Simulation summary

CsCl-type LiPd (No. 221) by GGA-PBEsol → a 2.954 angstrom, mass per unit volume 7.305 g/cc, mean nearest-neighbour distance 2.558 angstrom, distance from lithium to the closest atom in its first coordination shell 2.558 angstrom, maximum first-shell Li–neighbour separation r_max 2.558 angstrom [lab value: a = 2.977 Å (diffraction)]
trigonal GeSi2 (No. 164), +2% biaxial strain in (0001), no Poisson relaxation by DFT-LDA → min. optical phonon freq. at Γ (imag. as negative) 75.85 1/cm
rhombohedral Al4C3 (R-3m), +0.8% biaxial strain in the (0001) plane by PBE+D3 → me* 0.34 m0
tetragonal Fe (No. 139), +2% biaxial strain in (001), no Poisson relaxation by MACE-MPA-0 (machine-learned potential) (remark: doubtful) → elastic strain energy 2.035 meV per atom, average in-plane stress (tensile positive) 1.123 GPa
rhombohedral Mn2BaSb2O8 (No. 148) by r²SCAN → magnetic moment 0.0 μB per atom
cubic Co5CuS8 (No. 216) by PET-OMat-S (machine-learned potential) → heat of formation -0.4 eV atom⁻¹
monoclinic Ti3SrBa2O9 (No. 8) by PBE+U (remark: doubtful) → hole conductivity effective mass (directional harmonic mean) 1.146 m0
SrCaZrMnO6 (Pmmm) by GGA-PBE → maximum local spin moment 2.639 μ_B
monoclinic Cu2Ni2Ru (No. 12), +3% biaxial strain in (100), no Poisson relaxation by GGA-PBEsol (remark: doubtful) → elastic strain energy 26.27 meV per atom
monoclinic AlGaInN3 (No. 8) by GGA-PBE → hole conductivity effective mass (directional harmonic mean) 0.458 m0
monoclinic TiSe2O6 (No. 14), -1.5% (100) biaxial strain by GGA-PBE → maximum first-shell Ti–neighbour separation r_max 1.988 angstrom, out-of-plane strain ε⊥ for the (100) orientation 0.735 %
monoclinic RuNiCl6 (No. 5) by PBE+D3(BJ) → a 5.962 angstrom, cell parameter along the b axis 10.32 angstrom, length of lattice vector c 5.964 angstrom, mass per unit volume 3.562 g/cc, mean nearest-neighbour distance 2.332 angstrom, conventional unit cell angle β 109.0 deg
trigonal GaInP2 (No. 156), +1.6% (0001) biaxial strain by PBE+D3 → elastic strain energy 5.407 meV per atom, average in-plane stress (tensile positive) 2.265 GPa
rhombohedral ZnGeSe2 (No. 166) by GGA-PBEsol → mass per unit volume 6.196 g/cc, mean nearest-neighbour distance 2.680 angstrom, a 3.847 angstrom, length of lattice vector c 18.57 angstrom, average distance from the Se site to its 6 nearest neighbors 2.708 angstrom
rhombohedral SnNiI6 (No. 146) by mBJ (remark: doubtful) → hole conductivity effective mass (directional harmonic mean) 0.910 m0
tetragonal Sn2Pb3Se2Te3 (No. 107), -3% [110] uniaxial strain by GGA-PBEsol (remark: doubtful: the gap is so narrow that the bands may be inverted) → me* 0.15 m0